Calculated properties

Q: What does DFT (r2SCAN) give for MgAc2O4 (I4/mmm, No. 139)?
A: The formation energy from the elements is -3.41 eV per atom.

Q: What does r2SCAN+rVV10 give for PtCuAl2 (I-4m2, No. 119)?
A: The calculated electronic band gap is 0.00 eV.

Q: What does DFT (PBEsol) give for BaOsO3 (Pm-3m) (at 4 GPa)?
A: The N(E) within ~0.2 eV of EF is 0.803 states/eV per atom.

Task: estimate the DD-r2SCANH result for HgAl2Se2Te2 (C2, No. 5).
Answer: calculated smallest valence-to-conduction band gap at the same k-point 2.187 eV

Task: estimate the MGGAC result for BeCd2Se3 (P3m1, No. 156).
Answer: average electron effective mass 0.21 mₑ

Task: estimate the DFT (r2SCAN) result for Ga4Al2BAs7 (R3m, No. 160).
Answer: frequency of the lowest Γ-point optical mode (negative values denote imaginary frequencies) 38.99 cm⁻¹, direction-averaged lattice contribution to the thermal conductivity at room temperature 17.47 W/(m·K), lattice contribution to the thermal conductivity normal to the c axis at room temperature 18.67 W/(m·K) and average lattice thermal conductivity of the isotopically pure crystal at room temperature 17.69 W/(m·K)

Q: What does PBEsol+D3 give for RbGeAs (P3m1, No. 156)?
A: The elastic stiffness constant C33 is 53.83 GPa, the elastic stiffness constant C44 is 22.31 GPa, the Poisson's ratio from the Hill-averaged bulk and shear moduli is 0.261, the polycrystalline longitudinal sound velocity is 3.672 km s⁻¹, the S-wave velocity of the polycrystalline material is 2.089 km s⁻¹ and the Debye temperature from elastic constants is 228.4 K.

Task: estimate the hybrid DFT (HSE06) result for CaSn2Se3 (Immm, No. 71) (shear strain of +0.75% between the [001] and [010] directions) (remark: doubtful: the cell may not be fully relaxed).
Answer: calculated electronic band gap 0.81 eV

Q: What does DFT (r2SCAN) give for NbMoSi4 (C2/m, No. 12) (pressure: 4.5 GPa)?
A: The average volume per atom is 13.7 A^3/atom.

Q: What does DFT (r2SCAN) give for Zn3InAlSeS5 (R3)?
A: The ω_max(Γ) of the simulation cell is 438.4 cm⁻¹ and the enthalpy of mixing ΔH_mix from the R3 end members Zn3InAlSe6 and Zn3InAlS6 is 1.499 meV/atom.

Task: estimate the DFT (PBEsol) result for Y3PtZn3Si2 (P-62m, No. 189) (remark: without LO-TO splitting).
Answer: top zone-centre optical mode 314 cm⁻¹

Task: estimate the hybrid DFT (HSE06) result for Sr2BiCl (R-3m, No. 166).
Answer: density 4.815 g/cm³, average nearest-neighbor distance 3.294 Å, a-axis length 4.829 Å, length of lattice vector c 21.50 Å and mean distance d_avg of the 6 nearest atoms from the Bi site 3.273 Å

Task: estimate the DFT (r2SCAN) result for Fr2KYCl6 (Fm-3m).
Answer: density 3.689 g/cm³, average nearest-neighbor distance 2.934 Å, a-axis length 11.23 Å and mean distance d_avg of the 2 nearest atoms from the Cl site 2.808 Å

Task: estimate the DFT (LDA) result for Y3Sb2Se (C2/m, No. 12).
Answer: N(E) within ~0.4 eV of EF 0.315 states/eV per atom

Task: estimate the hybrid DFT (HSE06) result for zircon-type ZrSiO4 (ε_biax = +3% in the (110) plane).
Answer: calculated smallest valence-to-conduction band gap at the same k-point 6.530 eV

Q: What does hybrid DFT (HSE06) give for CdMgSSe (Pmn21)?
A: The calculated electronic band gap is 2.86 eV.

Task: estimate the MACE-MPA-0 (machine-learned potential) result for Rh6ZnGaSn4 (P6/mmm, No. 191).
Answer: bulk modulus B 113 GPa

Task: estimate the MACE-MPA-0 (machine-learned potential) result for BeZn3STe3 (R3m).
Answer: average volume per atom 25.6 A^3/atom

Task: estimate the DFT (r2SCAN) result for Ca4Au4AsP3 (Fmm2).
Answer: density 7.205 g/cm³, average nearest-neighbor distance 2.677 Å, a-axis length 8.225 Å, cell parameter along the b axis 8.500 Å, length of lattice vector c 14.72 Å and average distance from As to its 3 nearest neighbors 2.547 Å

Q: What does HISS give for YCuP (P-6m2, No. 187)?
A: The Debye temperature from elastic constants is 475.2 K.

Q: What does DFT (r2SCAN) give for BaSrPb4Te6 (C2/m, No. 12)?
A: The shortest bond length from Pb to its first coordination sphere is 3.210 Å and the distance from lead to the furthest atom in its first coordination sphere is 3.368 Å.

Q: What does DD-RSH-CAM give for Ca3MgF8 (Immm, No. 71)?
A: The calculated electronic band gap is 13.49 eV.

Q: What does DSH give for hexagonal zinc telluride (P63mc, No. 186)?
A: The calculated smallest valence-to-conduction band gap at the same k-point is 2.530 eV.
When ZnTe (P63mc) is measured, the band gap is 2.3 eV (nanostructure, micro-photoluminescence of single nanowires at room temperature).

Q: What does DFT (PBEsol) give for LaCu2Ge2 (I4/mmm, No. 139)?
A: The ρ0λ along c is 13.03 10⁻¹⁶ Ω m².